compound & symmetry & system & method & result & experiment \\
\hline
C2Cl4N3P & Cmcm & at 6 GPa & r2SCAN+D3(BJ) & lattice constant a 6.334 angstrom; b 12.27 angstrom; c 8.028 angstrom; density 2.543 g/cm^3; mean nearest-neighbour distance 1.548 angstrom; distance from chlorine to the closest atom in its first coordination shell 1.726 angstrom & - \\
C$_{30}$H$_{12}$O$_{4}$ & P$\bar{1}$ & at 6 GPa & HSE06+D3 & lattice constant a 8.410 angstrom; b 8.977 angstrom; c 11.13 angstrom; density 1.996 g/cm^3; mean nearest-neighbour distance 1.207 angstrom; distance from hydrogen to the closest atom in its first coordination shell 1.072 angstrom & C30H12O4 (P-1): a = 8.91, b = 9.404, c = 11.968 Å (single crystal, 100 K, synchrotron single-crystal X-ray diffraction, on the paper's own axes) \\
Hf$_{2}$ZrN$_{2}$ & R3m & at 5 GPa & r2SCAN meta-GGA & lattice constant a 3.195 angstrom; c 23.27 angstrom; density 11.53 g/cm^3; mean nearest-neighbour distance 2.255 angstrom; distance from zirconium to the closest atom in its first coordination shell 2.313 angstrom; longest Zr–neighbour distance in the first coordination sphere 2.313 angstrom & - \\
IrRh$_{5}$Al$_{8}$ & P2/m & -1.5% biaxial strain in the (001) plane & r2SCAN meta-GGA & lattice constant a 7.042 angstrom; b 4.129 angstrom; c 7.325 angstrom; density 7.610 g/cm^3; mean nearest-neighbour distance 2.486 angstrom; distance from aluminum to the closest atom in its first coordination shell 2.464 angstrom & - \\
Co$_{2}$Ni$_{2}$AgAl$_{5}$ & P2/m & at 6 GPa & r2SCAN meta-GGA & lattice constant a 6.460 angstrom; b 2.787 angstrom; c 6.650 angstrom; density 6.634 g/cm^3; mean nearest-neighbour distance 2.451 angstrom; distance from aluminum to the closest atom in its first coordination shell 2.407 angstrom & - \\
Ru$_{3}$Pt$_{2}$Ni & P3m1 & - & r2SCAN meta-GGA & lattice constant a 2.719 angstrom; c 12.85 angstrom; density 15.18 g/cm^3; mean nearest-neighbour distance 2.613 angstrom & - \\
alpha-niobium dioxide & I4$_{1}$/a & - & r2SCAN meta-GGA & lattice constant a 13.72 angstrom; c 5.992 angstrom; density 5.881 g/cm^3; mean nearest-neighbour distance 1.954 angstrom; shortest interatomic distance involving Nb 1.922 angstrom & a = 13.7, c = 5.99 Å (powder neutron diffraction), density 5.9 g/cm³ (tetragonal, theoretical density) \\
CoCuAs & P4/nmm & - & r2SCAN meta-GGA & lattice constant a 3.749 angstrom; c 5.600 angstrom; density 8.328 g/cm^3; mean nearest-neighbour distance 2.370 angstrom & - \\
ordered Ge$_{2}$ZnO$_{2}$Br$_{1.5}$Cl$_{0.5}$ & P1 & at 4 GPa & r2SCAN+rVV10 & lattice constant a 5.954 angstrom; b 6.335 angstrom; c 6.925 angstrom; density 5.385 g/cm^3; mean nearest-neighbour distance 2.136 angstrom; distance from chlorine to the closest atom in its first coordination shell 2.434 angstrom & - \\
SiTe (silicon monotelluride) & Cmc2$_{1}$ & -0.75% uniaxial strain along [001] & r2SCAN+rVV10 & lattice constant a 3.842 angstrom; c 4.035 angstrom; density 4.524 g/cm^3; mean nearest-neighbour distance 2.449 angstrom; distance from tellurium to the closest atom in its first coordination shell 2.538 angstrom; longest Te–neighbour distance in the first coordination sphere 2.538 angstrom & - \\
Cr$_{3}$Rh$_{4}$ & I4/mmm & - & r2SCAN meta-GGA & lattice constant a 2.639 angstrom; c 25.76 angstrom; density 10.51 g/cm^3; mean nearest-neighbour distance 2.541 angstrom & - \\
La$_{4}$H$_{11}$F & Cm & - & r2SCAN meta-GGA & lattice constant a 16.00 angstrom; b 3.982 angstrom; c 6.907 angstrom; density 4.898 g/cm^3; mean nearest-neighbour distance 2.292 angstrom; lattice angle β of the conventional cell 115.5 degrees & - \\
SnClI & Pnma & - & r2SCAN+rVV10 & lattice constant a 8.522 angstrom; b 4.387 angstrom; c 10.14 angstrom; density 4.925 g/cm^3; mean nearest-neighbour distance 2.772 angstrom & a = 8.42, b = 4.43, c = 10.04 Å (X-ray diffraction, on the paper's own axes) \\
Co2AlSi2 & P-3m1 & - & r2SCAN meta-GGA & lattice constant a 3.891 angstrom; c 4.583 angstrom; density 5.554 g/cm^3; mean nearest-neighbour distance 2.270 angstrom; distance from cobalt to the closest atom in its first coordination shell 2.246 angstrom; longest Co–neighbour distance in the first coordination sphere 2.693 angstrom & - \\
Li$_{2}$CdSTe & P3m1 & - & HSE06 hybrid DFT & lattice constant a 4.302 angstrom; c 6.980 angstrom; density 4.244 g/cm^3; mean nearest-neighbour distance 2.624 angstrom; distance from cadmium to the closest atom in its first coordination shell 2.518 angstrom; longest Cd–neighbour distance in the first coordination sphere 2.803 angstrom & - \\
Sc6As4TeS & C2/m & -2% uniaxial strain along [001] & r2SCAN meta-GGA & lattice constant a 6.771 angstrom; b 11.74 angstrom; c 6.592 angstrom; density 4.893 g/cm^3; mean nearest-neighbour distance 2.665 angstrom; distance from arsenic to the closest atom in its first coordination shell 2.659 angstrom & - \\